Calculated properties

| Compound | Symmetry | Case | Theory | Remark | Atomic volume [Å^3/atom] | experimental value |
|---|---|---|---|---|---|---|
| Ge3N4 | P31c | - | LDA | - | 12 | - |
| CuGaO2 | P3m1 | - | PBEsol | - | 12 | CuGaO2 (R-3m): volume 11.32 Å³/atom (diffraction) |
| ZrSi2 | Cmcm | - | r²SCAN | - | 17 | volume 16.71 Å³/atom (diffraction) |
| Bi2O2S | I4/mmm | - | PW91 | - | 19 | - |
| SnCdTe2 | R-3m | pressurized to 3 GPa | PET-OMAD-S (machine-learned potential) | - | 27 | - |
| Pb2ScNbO6 | Amm2 | uniaxial strain ε = +1.5% along [100] | PBEsol | - | 14 | - |
| CuPTe2 | R3m | pressurized to 4 GPa | CHGNet 0.3.0 (machine-learned potential) | - | 22 | - |
| ceria (CeO2) | Fm-3m | +0.5% biaxial strain in the (111) plane | PBEsol | - | 13 | unstrained CeO2 (Fm-3m): volume 13.20 Å³/atom (diffraction) |
| SnSi3O8 | P-4m2 | - | SevenNet-0 (machine-learned potential) | - | 20 | - |
| SiSn | P-3m1 | - | LDA | - | 26 | - |
| CuAuRe2O8 | I-4 | - | PBEsol | - | 13 | - |
| ZrSi3O8 | C2 | - | CHGNet 0.3.0+D3(BJ) (machine-learned potential) | - | 17 | - |
| InGa2AlSb4 | Pmm2 | biaxially strained by -1.5% in the (100) plane | SevenNet-0 (machine-learned potential) | - | 31 | - |
| thortveitite-type Mn2V2O7 | - | - | PET-OMat-S (machine-learned potential) | - | 13 | volume 12.85 Å³/atom (diffraction) |
| Ti3Al | I4/mmm | - | SevenNet-l3i5 (machine-learned potential) | - | 17 | Ti3Al (P63/mmc): volume 16.72 Å³/atom (300 K, diffraction) |
| cubic K3Bi | Fm-3m | - | optB88-vdW | - | 39 | K3Bi (P63/mmc): volume 45.17 Å³/atom (diffraction) |
| GeSb2Te4 | I-4m2 | - | PBEsol | - | 30 | - |
| 15R-SiC | - | biaxially strained by -0.75% in the (0001) plane | PBEsol | - | 10 | unstrained SiC (P3m1): volume 10.34 Å³/atom (diffraction) |
| Al5PAs4 | R3m | biaxially strained by +1% in the (0001) plane | GFN1-xTB (tight binding) | - | 22 | - |
| CoNiSi2 | Pmc21 | - | PET-OMAD-S (machine-learned potential) | - | 12 | - |
| vacancy-ordered double perovskite Cs2SnCl6 | Fm-3m | biaxially strained by -1% in the (001) plane | PET-OMAD-S+D3(BJ) (machine-learned potential) | - | 28 | unstrained Cs2SnCl6 (Fm-3m): volume 30.97 Å³/atom (diffraction) |
| In3ScO6 | R3 | - | PBE | - | 13 | - |
| RbNaLi2Cl6 | Pmm2 | pressurized to 1.5 GPa | PBE+D3 | doubtful: it relaxed to a cell whose proportions differ from the given one's by over 8% | 22 | - |
| BaSrHf2O6 | P4/mmm | - | MACE-MPA-0 (machine-learned potential) | - | 15 | - |
| Sn2HfGeP4 | Cm | - | PBE | - | 27 | - |
| In2GaAlS6 | R3 | - | MACE-MPA-0 (machine-learned potential) | - | 20 | - |
| Ge3SiC2 | P3m1 | pressurized to 0.5 GPa | r²SCAN | - | 15 | - |
| alpha-MoGe2 | - | - | PET-OMAD-S (machine-learned potential) | - | 15 | volume 15.65 Å³/atom (diffraction) |
| Hf2Zr3N5 | R-3m | - | PET-MAD-S 1.6 (machine-learned potential) | - | 12 | - |
| Ni4SiGe3 | R3 | - | PBE | - | 13 | - |
| NbPbS2 | P63/mmc | - | PET-OMAD-S (machine-learned potential) | - | 21 | - |
| InGa7P8 | P3m1 | - | LDA | - | 20 | - |